| Crystal | Space group | Case | measured | Method | Remark | Maximum zone-center phonon frequency (no LO-TO splitting) [1/cm] |
|---|---|---|---|---|---|---|
| tetragonal TiPt6Pd | P4/mmm, No. 123 | +1% biaxial strain in the (001) plane | - | PBEsol | without LO-TO splitting | 198 |
| rhombohedral MgI2 | R-3m, No. 166 | - | - | rev-vdW-DF2 | without LO-TO splitting | 259 |
| trigonal GaB3As3Bi | P3m1, No. 156 | - | - | LDA | without LO-TO splitting | 663 |
| orthorhombic BaCu2GeSe4 | I222, No. 23 | +1.5% biaxial strain in the (001) plane, other dimensions held | - | PBEsol | without LO-TO splitting | 274 |
| orthorhombic TaW3Mo4 | Pmmm, No. 47 | on the lattice of TaNb3Mo4 | - | r2SCAN | without LO-TO splitting | 248 |
| wurtzite BP | P63mc, No. 186 | +2.25% biaxial strain in the (11-20) plane | unstrained BP (zinc blende, F-43m): highest zone-centre phonon 794 cm⁻¹ (300 K, Raman scattering) | WC | without LO-TO splitting | 801 |
| MnFeInGa | Pmmm | -3% biaxial strain in the (010) plane | - | r2SCAN | without LO-TO splitting | 244 |
| hexagonal YZrCu2Al2 | P-6m2, No. 187 | - | - | PBEsol | without LO-TO splitting | 324 |
| tetragonal NbPt2Ag | P4/mmm, No. 123 | - | - | PET-OMat-S (machine-learned potential) | without LO-TO splitting | 202 |
| tetragonal In2GaAsSb2 | P-4m2, No. 115 | at 8 GPa | - | r2SCAN | without LO-TO splitting | 249 |
| monoclinic YClBr2 | C2/m, No. 12 | +0.75% biaxial strain in the (001) plane | - | LDA | without LO-TO splitting | 265 |
| CaGa3 | Pm-3m | - | - | MACE-MPA-0 (machine-learned potential) | without LO-TO splitting | 219 |
| GaAlN2 | P4/mmm | +3% uniaxial strain along [100] | - | PBEsol | without LO-TO splitting | 661 |
| trigonal RbLiGeF6 | P312, No. 149 | - | - | PET-MAD-S 1.6 (machine-learned potential) | without LO-TO splitting | 605 |
| GeSiC | P3m1 | at 6 GPa | - | r2SCAN | without LO-TO splitting | 769 |
| cubic ScNbCo4 | F-43m, No. 216 | - | - | r2SCAN | without LO-TO splitting | 341 |
| orthorhombic ordered AlAs0.25Sb0.75 | Amm2, No. 38 | at 1 GPa | - | r2SCAN | without LO-TO splitting | 361 |
| In5P2AsBi2 | R3m | on the lattice of In5P2AsSb2 | - | r2SCAN | without LO-TO splitting | 324 |
| trigonal SnSbAsO6 | P312, No. 149 | - | - | HISS | without LO-TO splitting | 747 |
| orthorhombic ordered Ge0.5Si2.5C | Pmm2, No. 25 | - | - | HSE06 | without LO-TO splitting | 697 |
| AcHgO6I | P312 | +3% biaxial strain in the (10-10) plane | - | r2SCAN | without LO-TO splitting | 694 |
| Cd2Hg3Te5 | R3m | -3% biaxial strain in the (0001) plane | - | r2SCAN | without LO-TO splitting | 158 |
| monoclinic ordered NbAs0.5P0.5 | Pc, No. 7 | +5.4% shear strain between [100] and [010] | - | r2SCAN | without LO-TO splitting | 368 |
| tetragonal ordered Mg0.2Zn0.8O | I4/mmm, No. 139 | - | - | PBEsol | without LO-TO splitting | 550 |